Relaxed structures from a DFT study of Pd on Sr's site in SrTiO3 (Pm-3m)

They can include metastable forms and reference structures, such as a clean host or a free molecule. Learned potentials proposed many of the starting structures, and made any amorphous part.

A periodic cell (O36PdSr11Ti12, charge +2), relaxed in DD-RSH-CAM with forces of up to 0.11 eV/Å left:
60
Lattice="3.9067 7.8133 3.9067 3.9067 3.9067 -7.8133 -3.9067 7.8133 -3.9067" pbc="T T T"
O 1.545 11.745 -9.911
Ti 1.953 9.711 -9.744
O 2.373 5.727 -7.793
Sr -0.017 7.855 -7.806
O -1.836 9.811 -7.846
O 1.847 9.822 -7.83
O 2.09 13.646 -7.835
Sr 0.019 11.721 -7.72
Pd 3.914 4.654 -7.069
O 2.36 3.931 -6.01
O 1.832 7.789 -5.907
O 3.881 9.687 -5.928
Ti -1.975 9.783 -5.921
O 2.016 11.711 -5.853
O 5.756 11.697 -5.914
O -0.02 13.592 -5.947
O 1.859 15.618 -5.864
O 3.906 17.32 -5.921
Ti 1.799 5.954 -5.764
O 3.906 5.959 -5.75
Ti 1.988 9.813 -5.826
Ti 5.909 9.83 -5.793
Ti 2.028 13.678 -5.77
O -0.067 9.842 -5.701
O 3.94 13.736 -5.701
Sr -0.018 3.909 -3.86
O 1.835 5.821 -3.94
Sr -0.079 7.838 -3.889
O -2.361 9.618 -3.889
O 2.049 9.742 -3.922
O 5.769 9.689 -3.933
Sr 3.954 11.71 -3.914
Sr 0.05 11.786 -3.917
O 1.873 13.655 -3.938
Sr 3.924 7.87 -3.821
O -0.033 9.623 -2.105
O 3.94 13.517 -2.104
O 2.067 7.81 -1.965
Ti 5.986 9.717 -1.986
Ti 2.049 9.825 -1.968
O -1.866 11.686 -2.001
O 1.848 11.677 -1.987
O -0.007 13.689 -1.956
O 2.068 15.588 -2.036
O -1.841 3.889 -1.899
O 1.833 3.882 -1.917
Ti 2 5.911 -1.888
O -0.071 6.036 -1.893
O 3.939 9.91 -1.898
Ti 1.867 13.739 -1.882
Ti -1.798 9.866 -1.847
Sr 0.032 3.99 0.007
O 1.99 5.863 -0.024
Sr 0.065 7.793 0.047
Sr 3.942 7.797 -0.015
O 1.839 9.771 -0.011
Sr 0.077 11.733 0.021
O 2.058 13.587 -0.039
O 3.9 9.696 1.676
Ti 2.059 9.72 1.894

A periodic cell (O36PdSr11Ti12, charge +1, net moment 1 μB), relaxed in DD-RSH-CAM with forces of up to 0.19 eV/Å left:
60
Lattice="3.9067 7.8133 3.9067 3.9067 3.9067 -7.8133 -3.9067 7.8133 -3.9067" pbc="T T T"
O 1.563 11.719 -9.907
Ti 1.95 9.734 -9.748
Ti 2.046 13.773 -9.663
O -1.831 9.81 -7.852
O 2.349 5.735 -7.819
Sr -0.005 7.845 -7.806
Sr 3.936 7.877 -7.782
O 1.839 9.816 -7.829
O 2.117 13.648 -7.826
Sr 0.018 11.74 -7.745
Pd 3.913 4.604 -7.121
O 2.336 3.907 -6.008
O -1.814 7.774 -5.954
O -0.027 13.584 -5.953
O 1.798 7.8 -5.909
O 3.876 9.675 -5.934
Ti -1.972 9.776 -5.893
O 2.016 11.711 -5.861
O 5.749 11.696 -5.923
O 1.847 15.608 -5.863
O 3.906 17.301 -5.921
Ti 1.864 5.957 -5.755
Ti 1.99 9.809 -5.826
Ti 5.926 9.831 -5.792
Ti 2.032 13.684 -5.78
O -0.073 9.862 -5.705
O 3.938 13.74 -5.701
O 3.902 6.08 -5.624
Sr -0.01 3.905 -3.873
O 1.8 5.816 -3.927
Sr -0.08 7.839 -3.884
O -2.343 9.623 -3.918
O 2.036 9.747 -3.923
O 5.765 9.681 -3.938
Sr 3.971 11.716 -3.902
Sr 0.051 11.773 -3.902
O 1.874 13.646 -3.938
Sr 3.92 7.865 -3.828
O -0.059 9.623 -2.11
O 3.964 13.511 -2.111
O 2.057 7.81 -1.967
Ti 5.989 9.737 -1.973
Ti 2.028 9.813 -1.954
O -1.835 11.697 -2.016
O 1.845 11.68 -1.99
O 0.006 13.701 -1.958
O -1.83 3.884 -1.909
O 1.821 3.888 -1.916
Ti 1.989 5.896 -1.894
O -0.072 6.034 -1.874
O 3.927 9.9 -1.897
Ti 1.897 13.733 -1.89
O 1.995 5.862 -0.026
Sr 0.059 7.81 0.04
Sr 3.946 7.799 -0.014
O 1.822 9.77 -0.021
Sr 0.075 11.727 0.013
O 2.081 13.582 -0.044
O 3.9 9.696 1.657
Ti 2.068 9.73 1.924

A periodic cell (O36PdSr11Ti12), relaxed in DD-RSH-CAM:
60
Lattice="3.9067 7.8133 3.9067 3.9067 3.9067 -7.8133 -3.9067 7.8133 -3.9067" pbc="T T T"
Ti 1.871 9.813 -9.826
Ti 1.86 13.627 -9.793
O 0.072 9.672 -9.667
O 2.019 11.721 -9.698
O 2.136 5.894 -7.807
O -1.909 9.763 -7.824
O 2.028 9.752 -7.788
Sr -0.027 11.705 -7.825
Sr 3.866 11.719 -7.824
O 2.032 13.689 -7.788
O 0.09 5.831 -5.903
O -1.87 7.813 -5.904
O 1.988 7.814 -5.851
O 0.045 9.758 -5.874
Ti 1.887 9.758 -5.921
O 1.951 11.722 -5.866
O 0.037 13.703 -5.878
Ti 1.895 13.674 -5.893
O 1.992 15.63 -5.857
O 2.127 3.911 -5.82
Ti 1.926 5.916 -5.809
Ti -2.041 9.725 -5.814
O 3.968 9.804 -5.803
O 3.978 13.643 -5.807
O 3.97 5.958 -5.729
O -1.869 5.821 -3.906
O 1.953 5.872 -3.907
Sr -0.075 7.826 -3.903
Sr 3.873 7.837 -3.889
O 6.022 9.737 -3.9
O -1.896 9.819 -3.901
O 1.954 9.76 -3.896
Sr -0.056 11.704 -3.929
Sr 3.52 11.731 -3.901
Pd 6.307 11.721 -3.902
O 1.969 13.68 -3.913
Sr 3.87 15.598 -3.907
O 0.066 2.051 -2.054
O -1.905 3.892 -1.959
O 2.023 3.928 -1.955
Ti 1.895 5.839 -1.965
Ti 1.875 9.749 -1.979
O 3.984 9.792 -1.97
O 0.05 13.591 -2.036
O 0.047 5.858 -1.947
O 1.993 7.822 -1.939
Ti 5.841 9.708 -1.873
O 0.035 9.767 -1.95
O -1.917 11.738 -1.948
O 1.987 11.709 -1.935
Ti 1.844 13.714 -1.931
Sr -0.027 3.881 -0.039
O 1.965 5.861 0.007
Sr 3.881 7.795 0.029
O 1.968 9.758 0.007
Sr -0.025 11.746 -0.039
Sr 3.869 11.731 -0.029
Ti 1.916 5.792 1.901
O 2.12 7.813 1.931
Ti 1.931 9.837 1.881

A periodic cell (O36PdSr11Ti12, charge -1, net moment 1 μB), relaxed in DD-RSH-CAM:
60
Lattice="3.9067 7.8133 3.9067 3.9067 3.9067 -7.8133 -3.9067 7.8133 -3.9067" pbc="T T T"
Ti 1.934 9.769 -9.778
O 1.839 11.709 -9.752
Ti 1.936 13.72 -9.741
O 1.955 5.922 -7.811
O -1.921 9.787 -7.808
O 1.915 9.756 -7.813
Sr 0.002 11.729 -7.818
Sr 3.905 11.732 -7.814
O 1.996 13.687 -7.823
Ti 1.963 5.85 -5.878
O -1.824 7.806 -5.932
O 3.895 9.681 -5.892
Ti -1.954 9.758 -5.88
Ti 1.965 9.763 -5.861
O 2.036 11.725 -5.884
O 5.737 11.721 -5.885
O -0.007 13.587 -5.898
O 3.896 17.446 -5.859
O 2.004 3.911 -5.829
O 1.836 7.83 -5.836
O -0.018 9.874 -5.824
Ti 1.963 13.688 -5.835
O 3.901 13.764 -5.832
O 1.853 15.624 -5.842
O 3.888 6.034 -5.737
O -1.865 5.812 -3.916
O 1.89 5.86 -3.895
Sr -0.009 7.824 -3.906
Sr 3.894 7.838 -3.886
O 5.795 9.724 -3.904
O -2.015 9.759 -3.917
O 1.98 9.787 -3.905
Sr 0.002 11.736 -3.906
Sr 3.914 11.734 -3.903
O 1.923 13.649 -3.917
Sr 3.915 15.623 -3.913
Pd -3.592 8.048 -3.717
O -1.872 3.912 -1.966
Ti 1.941 5.863 -1.959
O 2.032 7.817 -1.958
O -0.017 9.68 -2
Ti 5.888 9.799 -1.988
O -1.865 11.715 -1.973
O 1.87 11.714 -1.952
O 3.909 13.59 -1.998
O -0.001 13.714 -1.969
O 1.86 3.911 -1.939
O -0.011 5.959 -1.901
Ti 1.952 9.787 -1.945
O 3.902 9.848 -1.915
Ti 1.94 13.708 -1.919
Sr 0.011 3.911 0.007
O 1.978 5.875 0.007
Sr 3.917 7.83 -0.008
O 1.9 9.763 -0.004
Sr 0.009 11.735 0.009
Sr 3.909 11.723 -0.007
O 3.889 9.715 1.865
Ti 1.993 5.912 1.971
Ti 1.986 9.756 1.976

A periodic cell (O36PdSr11Ti12, charge -2), relaxed in DD-RSH-CAM:
60
Lattice="3.9067 7.8133 3.9067 3.9067 3.9067 -7.8133 -3.9067 7.8133 -3.9067" pbc="T T T"
Ti 1.895 13.653 -9.818
O 2.012 11.732 -9.664
O 1.892 5.943 -7.804
O -1.939 9.784 -7.803
O 1.952 9.753 -7.798
Sr -0.012 11.723 -7.808
O 1.966 13.711 -7.794
Ti 1.954 5.836 -5.889
O -1.852 7.824 -5.934
Ti -1.982 9.738 -5.853
O 3.903 9.735 -5.868
O 0.008 9.817 -5.851
Ti 1.954 9.763 -5.88
O 1.99 11.73 -5.868
O 5.765 11.732 -5.914
O 0.003 13.654 -5.853
Ti 1.961 13.692 -5.876
O 3.905 13.723 -5.854
O 1.906 3.918 -5.785
O 3.905 5.965 -5.776
O 1.915 7.829 -5.832
Ti 5.889 9.789 -5.828
O 1.919 15.633 -5.827
O 3.906 17.5 -5.796
O -1.87 5.808 -3.903
O 1.942 5.877 -3.892
Sr 0.004 7.816 -3.915
Sr 3.904 7.823 -3.909
Pd -3.784 7.859 -3.864
O 5.786 9.707 -3.896
O -1.881 9.848 -3.901
O 1.968 9.787 -3.897
Sr -0.009 11.73 -3.904
Sr 3.9 11.733 -3.908
O 1.964 13.661 -3.9
Sr 3.91 15.632 -3.92
O -1.925 3.92 -1.955
O 1.935 3.924 -1.956
Ti -2.003 5.89 -2.004
Ti 1.932 5.854 -1.954
Ti 5.87 9.806 -1.974
O -1.93 11.732 -1.953
O 0.004 13.635 -2.015
O 3.912 13.662 -1.951
O 0.009 5.889 -1.934
O 1.981 7.826 -1.948
O 0.017 9.769 -1.946
Ti 1.936 9.784 -1.947
O 3.909 9.789 -1.925
O 1.954 11.727 -1.944
Ti 1.929 13.708 -1.941
Sr -0.007 3.932 -0.007
O 1.949 5.864 0.002
Sr -0.005 7.82 -0.006
Sr 3.905 7.825 -0.008
O 1.94 9.779 0.004
Sr -0.012 11.714 -0.012
Sr 3.896 11.723 0.002
O 3.909 9.817 1.876
Ti 1.986 9.749 1.982

A periodic cell (O36PdSr11Ti12), relaxed in HSE06 with forces of up to 0.18 eV/Å left:
60
Lattice="3.9067 7.8133 3.9067 3.9067 3.9067 -7.8133 -3.9067 7.8133 -3.9067" pbc="T T T"
O 2.029 11.666 -9.678
Ti 2.015 13.731 -9.701
Pd 3.902 5.388 -7.814
Sr 0.025 7.846 -7.819
O 1.935 9.733 -7.806
Sr 0.022 11.747 -7.838
O 1.951 13.684 -7.82
O 1.968 7.742 -5.894
Ti -1.884 9.791 -5.931
O -0.005 9.753 -5.854
Ti 1.978 9.832 -5.863
O 1.95 11.687 -5.88
O 5.757 11.665 -5.949
O -0.018 13.631 -5.875
O 3.9 13.678 -5.865
O 3.903 5.687 -5.825
Ti 1.883 5.887 -5.793
O 3.884 9.748 -5.85
Ti 1.938 13.734 -5.808
O 1.925 15.578 -5.836
O 3.908 17.485 -5.821
Sr -0.005 3.938 -3.888
O 1.955 5.836 -3.904
Sr -0.024 7.842 -3.886
Sr 3.913 7.847 -3.913
O -1.922 9.589 -3.91
O 1.944 9.732 -3.919
O 5.815 9.679 -3.911
Sr 3.92 11.747 -3.893
Sr -0.001 11.753 -3.904
O 5.813 13.497 -3.903
O 1.948 13.604 -3.924
O 1.958 17.537 -3.895
O 0.005 5.84 -1.964
Ti -1.979 5.97 -1.989
O 1.939 7.781 -1.96
O 3.89 9.71 -1.958
O -0.01 9.774 -1.955
Ti 2.005 9.819 -1.976
Ti 5.915 9.847 -1.998
O 1.966 11.676 -1.97
O -0.003 13.593 -1.999
O 2.057 15.555 -2.048
O -1.901 3.824 -1.907
O 1.905 3.84 -1.925
Ti 1.959 5.915 -1.933
O 5.774 11.645 -1.857
O 3.919 13.624 -1.947
Ti 1.91 13.753 -1.905
Sr 0.004 4.278 0.002
O 1.962 5.849 -0.021
Sr 3.921 7.838 0.011
Sr -0.001 7.873 -0.005
O 1.945 9.76 0.001
Sr 0.007 11.793 0.002
O 1.994 13.587 0.001
O 1.902 3.85 1.889
O 3.903 9.585 1.909
Ti 1.901 9.806 1.9
Ti 2.005 5.971 2.003

A periodic cell (O36PdSr11Ti12), relaxed in DD-RSH-CAM with forces of up to 0.18 eV/Å left:
60
Lattice="3.9067 7.8133 3.9067 3.9067 3.9067 -7.8133 -3.9067 7.8133 -3.9067" pbc="T T T"
O 2.032 11.663 -9.681
Ti 2.016 13.723 -9.699
Pd 3.903 5.404 -7.813
Sr 0.025 7.848 -7.822
O 1.94 9.733 -7.804
Sr 0.023 11.748 -7.843
O 1.952 13.675 -7.82
O 1.965 7.74 -5.888
O -0.005 9.748 -5.857
O 3.884 9.747 -5.851
Ti -1.883 9.787 -5.932
Ti 1.972 9.828 -5.86
O 1.949 11.683 -5.873
O 5.76 11.663 -5.949
O -0.015 13.638 -5.872
O 3.9 13.669 -5.864
O 3.904 5.696 -5.83
Ti 1.881 5.883 -5.792
Ti 1.936 13.729 -5.814
O 1.934 15.575 -5.842
O 3.908 17.495 -5.818
Sr -0.011 3.938 -3.889
O 1.955 5.836 -3.903
Sr -0.031 7.844 -3.887
Sr 3.915 7.852 -3.913
O -1.927 9.603 -3.909
O 1.945 9.735 -3.917
O 5.816 9.686 -3.911
Sr 3.922 11.749 -3.891
Sr -0.002 11.758 -3.903
O 5.822 13.508 -3.903
O 1.948 13.61 -3.925
O 1.957 17.535 -3.895
O 0.008 5.835 -1.963
Ti -1.982 5.965 -1.992
O 1.94 7.778 -1.959
O 3.889 9.711 -1.959
O -0.009 9.768 -1.954
Ti 2 9.813 -1.975
Ti 5.909 9.844 -1.997
O 1.963 11.674 -1.968
O -0.002 13.595 -2.001
O 2.054 15.557 -2.047
O 1.916 3.839 -1.934
Ti 1.961 5.911 -1.938
O 5.773 11.647 -1.855
O 3.919 13.625 -1.947
Ti 1.912 13.749 -1.911
Sr 0.003 4.284 0.002
O 1.959 5.844 -0.022
Sr 3.921 7.841 0.014
Sr -0.002 7.868 -0.005
O 1.945 9.755 0.001
Sr 0.007 11.798 0.002
O 1.996 13.592 0
O 1.914 3.844 1.904
O 3.903 9.6 1.917
Ti 1.896 9.799 1.896
Ti 2.004 5.967 2.001
O 1.992 11.634 1.99

A periodic cell (O36PdSr11Ti12, charge +1, atomic moments summing to 0.9 μB), relaxed in r2SCAN:
60
Lattice="3.9067 7.8133 3.9067 3.9067 3.9067 -7.8133 -3.9067 7.8133 -3.9067" pbc="T T T"
O 0.015 10.126 -9.915
O 1.79 7.835 -9.615
O 1.932 9.877 -7.832
Sr 0.004 11.698 -7.771
Sr 3.897 11.702 -7.804
O 1.909 13.575 -7.828
Pd 3.245 3.909 -7.156
O 3.914 5.502 -5.991
O 2.134 7.777 -6.041
O 2.135 15.668 -6.042
O 0.029 6.015 -5.921
O 0.026 9.642 -5.871
Ti 1.939 9.772 -5.867
Ti 1.871 5.93 -5.793
Ti -1.996 9.72 -5.783
O 3.915 9.88 -5.818
O 1.865 11.722 -5.774
O 3.926 13.575 -5.846
Ti 1.962 13.656 -5.844
O 5.691 7.832 -5.684
O 1.739 3.908 -5.646
O 1.991 6.021 -3.929
Sr -0.043 7.824 -3.898
Sr 3.877 7.802 -3.873
O 1.94 9.629 -3.925
O -1.886 9.934 -3.911
O 5.995 10.134 -3.923
Sr 0.018 11.708 -3.92
Sr 3.865 11.728 -3.908
O 6.001 13.322 -3.923
O 1.968 13.8 -3.94
Sr 3.883 15.62 -3.882
O 2.014 17.431 -3.938
O 2.086 3.911 -2.099
O 2.098 11.723 -2.093
O 0.016 2.108 -2.035
O 0.016 5.717 -1.967
Ti -1.915 5.857 -1.961
O -1.673 7.827 -2.002
O 3.93 9.611 -2.003
Ti 1.922 9.773 -1.96
O 0.005 13.509 -2.028
Ti 1.961 5.833 -1.919
O 3.919 5.99 -1.944
Ti -1.925 9.698 -1.945
Ti 5.795 9.693 -1.874
O 0.01 9.932 -1.946
Ti 1.879 13.695 -1.908
O 1.891 15.628 -1.897
O 1.837 7.818 -1.838
Sr 0.016 3.846 -0.023
O 1.94 5.705 -0.008
Sr 3.906 7.776 0.033
O 1.974 9.926 -0.024
Sr 0.025 11.743 -0.016
Sr 3.871 11.712 0.037
O 2.034 13.52 -0.022
O 2.004 7.817 1.667
Ti 1.943 5.844 1.935
Ti 1.969 9.683 1.901
